t-zirconia, at 7.5 GPa
functional: GGA-PBEsol
volume: 11 Å³/atom
experiment: ZrO2 (P42/nmc) at ambient pressure: volume = 11.16 Å³/atom (diffraction)

D019 trititanium aluminide
functional: EAM (force field)
volume: 18 Å³/atom
experiment: volume = 16.72 Å³/atom (300 K, diffraction)

HfVWC2 (R3m)
functional: MACE-MPA-0 (machine-learned potential)
volume: 12 Å³/atom

TiSiC2 (P-4m2), -3% biaxial strain in the (110) plane
functional: MACE-MPA-0 (machine-learned potential)
volume: 12 Å³/atom

tetragonal rutile tin dioxide, at 3 GPa
functional: vdW-DF-cx
volume: 12 Å³/atom
experiment: SnO2 (P42/mnm) at ambient pressure: volume = 11.91 Å³/atom (diffraction)

TiPd2 (I4/mmm)
functional: r²SCAN
volume: 15 Å³/atom

InI (Cmcm), at 3 GPa
functional: LDA
volume: 30 Å³/atom
experiment: InI (Cmcm) at ambient pressure: volume = 37.20 Å³/atom (diffraction)

dibarium nitride (R-3m), at 2 GPa
functional: PET-OMat-S (machine-learned potential)
volume: 32 Å³/atom
experiment: Ba2N (R-3m) at ambient pressure: volume = 35.03 Å³/atom (293 K, diffraction)

half-Heusler titanium nickel tin (F-43m)
functional: LDA
volume: 16 Å³/atom
experiment: volume = 17.44 Å³/atom (diffraction)

α-zirconium
functional: GGA-PBEsol
volume: 22 Å³/atom
experiment: volume = 23.28 Å³/atom (diffraction)

BaRu2P2 (I4/mmm)
functional: MACE-MPA-0 (machine-learned potential)
volume: 20 Å³/atom

ordered Mg0.5Zn0.5O (P4/mmm), +2.4% biaxial strain in the (110) plane
functional: rigid-ion Morse (force field)
volume: 10 Å³/atom

shandite-type Ni3Sn2S2 (R-3m), at 2.5 GPa
functional: GGA-PBE
volume: 16 Å³/atom
experiment: Ni3Sn2S2 (R-3m) at ambient pressure: volume = 16.25 Å³/atom (diffraction)

Ta2MoN3 (P-6)
functional: r²SCAN
volume: 11 Å³/atom

rocksalt scandium nitride
functional: GGA-PBEsol
volume: 11 Å³/atom
experiment: volume = 11.39 Å³/atom (diffraction)

Li3In2 (R-3m)
functional: GGA-PBE
volume: 19 Å³/atom
experiment: volume = 19.18 Å³/atom (diffraction)

YLuCo6B4 (P6/mmm)
functional: LDA
volume: 10 Å³/atom

rocksalt calcium sulfide (Fm-3m), +2.4% biaxial strain in the (001) plane
functional: LDA
volume: 23 Å³/atom
experiment: unstrained CaS (Fm-3m): volume = 23.03 Å³/atom (diffraction)

PtCu3 (Pm-3m), +2.4% uniaxial strain along [001]
functional: MEAM (force field)
volume: 13 Å³/atom

cristobalite-type boron arsenate, +1.5% biaxial strain in the (001) plane
functional: GGA-PBEsol
volume: 12 Å³/atom
experiment: unstrained BAsO4 (I-4): volume = 11.26 Å³/atom (diffraction)

LuBi2O4I (P4/mmm)
functional: LDA
volume: 17 Å³/atom
experiment: volume = 17.89 Å³/atom (diffraction)

B1 indium nitride
functional: GGA-PBE
volume: 13 Å³/atom
experiment: InN (P63mc): volume = 15.39 Å³/atom (diffraction)

hexagonal zinc telluride (P6_3mc), at 1.5 GPa
functional: GGA-PBEsol
volume: 27 Å³/atom
experiment: ZnTe (P63mc) at ambient pressure: volume = 27.59 Å³/atom (diffraction)

zincblende boron phosphide (F-43m), at 8 GPa
functional: GGA-PBEsol
volume: 11 Å³/atom
experiment: BP (F-43m) at ambient pressure: volume = 11.77 Å³/atom (diffraction)